First-principles data

r2SCAN+rVV10 gives Br₃Cl₃Hf₂ (Amm2, orthorhombic) an average volume per atom of 28.1 Å3/atom. r2SCAN meta-GGA predicts that Ni₈Y₆Zn₁₅ (Fm3̄m, cubic) has an average volume per atom of 15.8 Å3/atom. r2SCAN+rVV10 predicts that In₂STe (Pmmn, orthorhombic) has an average volume per atom of 31.7 Å3/atom. r2SCAN meta-GGA predicts that H₆LiMn₂Re (Fm3̄m, cubic) has an average volume per atom of 8.0 Å3/atom. r2SCAN+rVV10 gives Br₆SnTh (P6̄, hexagonal) an average volume per atom of 30.2 Å3/atom. r2SCAN meta-GGA gives B₃Ge₂Ta₄ (P6₃/mcm, hexagonal) an average volume per atom of 13.4 Å3/atom. r2SCAN meta-GGA gives lithium iron arsenide (Pnma, orthorhombic) an average volume per atom of 15.2 Å3/atom. In experiments on LiFeAs (P4/nmm), the volume is 14.94 Å³/atom (100 K, diffraction). r2SCANh predicts that In2AlIrS6 (R3) has an average volume per atom of 19.3 Å3/atom. r2SCAN+U predicts that Ac₂MoO₆Ti (P2₁/c, monoclinic) has an average volume per atom of 13.6 Å3/atom. r2SCAN+rVV10 predicts that α-KHF2 (I4/mcm) has an average volume per atom of 12.9 Å3/atom. In experiments on it, the volume is 13.68 Å³/atom (diffraction). DFT (PBE) predicts that AgAlS₆Si₂ (Cc, monoclinic) has an average volume per atom of 23.9 Å3/atom. DFT (PBE) predicts that TlGaTe2 (I4/mcm) has an average volume per atom of 32.4 Å3/atom. When it is measured, the volume is 30.48 Å³/atom (diffraction). DFT (PBE) gives NbPtSi (Pnma, orthorhombic) an average volume per atom of 15.4 Å3/atom. When it is measured, the volume is 15.00 Å³/atom (diffraction). r2SCAN meta-GGA predicts that BaCaSrZn₃ (Amm2, orthorhombic) has an average volume per atom of 32.1 Å3/atom. r2SCAN+rVV10 gives MgO₃V (R3̄, rhombohedral) an average volume per atom of 9.9 Å3/atom. In experiments on MgO3V (Cmmm), the volume is 13.88 Å³/atom (diffraction). r2SCAN meta-GGA gives LuMnGe (P4/nmm) an average volume per atom of 18.8 Å3/atom.